{"compound": "yttrium scandium nitride (YSc2N3)", "space_group": "P-3m1, #164", "system": "(10-10) surface, slab thickness = 8.5 Å", "method": "MACE-MPA-0 (machine-learned potential)", "specific surface energy [J/m2]": 2.39}
{"compound": "beta-Si3N4(0001) slab", "system": "slab thickness = 5.8 Å", "method": "PBE", "electron affinity χ [eV]": 3.82, "observed": "Si3N4 (amorphous): electron affinity = 2.1 eV"}
{"compound": "tantalum molybdenum sulfide (TaMoS4)", "space_group": "P-6m2, #187", "system": "substitutional vanadium impurity at the Mo site, sublattice concentration 1/4", "method": "PBE+D3(BJ)", "energy of substitution [eV]": 0.19}
{"compound": "Cd3ZnHfSrSb4", "space_group": "Pm, #6", "method": "MACE-MPA-0 (machine-learned potential)", "B0 [GPa]": 46}
{"compound": "monoclinic WP2(100) slab", "system": "slab thickness = 3.7 Å", "method": "PBEsol", "electron work function [eV]": 4.75}
{"compound": "TiSnS2Se2", "space_group": "P3m1", "system": "Bi substituting for Sn, 1 in 4", "method": "r2SCAN", "average DOS within approximately ±0.4 eV of the Fermi level [states/eV per atom]": 0.198}
{"compound": "GeSi5", "space_group": "P2/m, #10", "system": "neutral H interstitial defect, supercell of 24 atoms, under silicon-rich conditions", "method": "MACE-MPA-0 (machine-learned potential)", "E_form [eV]": 1.09}
{"compound": "Cd4S3Se", "space_group": "P3m1", "system": "neutral Se-on-S antisite (site 2 of 3), 32-atom cell", "method": "PBEsol", "avg. 1NN radial relaxation around the defect (+ outward, − inward) [Å]": 0.079, "displacement d_max of the most displaced host atom [Å]": 0.104}
{"compound": "WMoSe2Te2", "space_group": "Cm", "method": "rev-vdW-DF2", "electron effective mass [mₑ]": 0.51}
{"compound": "HfGeO4(100) slab", "space_group": "Cmmm, #65", "system": "slab thickness = 9.9 Å", "method": "PW91", "remark": "doubtful: it includes the strain energy of another functional's geometry", "specific surface energy [J/m2]": 0.92}
{"compound": "lithium calcium magnesium silicide (Li4CaMgSi2)", "space_group": "R3m, #160", "system": "(11-20) surface, slab thickness = 6.7 Å", "method": "PBE", "valence band maximum below the vacuum level [eV]": 3.51}
{"compound": "Cu-Pt-Al compound CuPtAl6", "space_group": "P4/mmm, #123", "method": "EAM (force field)", "enthalpy of mixing ΔH_mix from the Pm-3m end members CuAl3 and PtAl3 [meV atom⁻¹]": 2.976}
{"compound": "ordered Ga0.5Al1.5O3", "space_group": "R3, #146", "method": "HSE06@PBE", "calculated largest spacing between adjacent energy levels near the Fermi level [eV]": 6.313, "calculated gap between the highest occupied and lowest unoccupied levels [eV]": 6.313, "observed": "Ga0.5Al1.5O3 (alloy, R-3c): band gap = 7.88 eV (film, XPS energy-loss onset)"}
{"compound": "9R-ZnS", "system": "neutral missing Zn atom (site 1 of 3), periodic cell with 24 atoms", "method": "r2SCAN", "remark": "doubtful: the moment doesn't fit the electron count, so bands are partly filled on this k-mesh", "net magnetic moment of the simulation cell (spin only) [Bohr magnetons]": 1.575, "highest spin magnetic moment among all atomic sites [Bohr magnetons]": 0.237}
{"compound": "TaZr2C2N(001) slab", "space_group": "I4/mmm, #139", "system": "slab thickness = 6.8 Å", "method": "r2SCAN", "nearest-neighbor distance averaged over all atoms [Å]": 2.198, "vertical distance between the film's topmost and bottommost nuclei [Å]": 4.472, "minimum atomic pair distance r_min [Å]": 2.160}
{"compound": "tin platinum selenide (SnPtSe4)", "space_group": "P2/m, #10", "system": "substitutional Bi impurity at the Se site (next to 1 Pt and 2 Sn), sublattice concentration 1/16", "method": "rev-vdW-DF2", "lattice parameter a [Å]": 5.435, "b-axis length [Å]": 3.865, "lattice constant c [Å]": 6.709, "average distance from the dopant site to its 3 nearest neighbors [Å]": 2.951, "volume change per atom [%]": 0.685}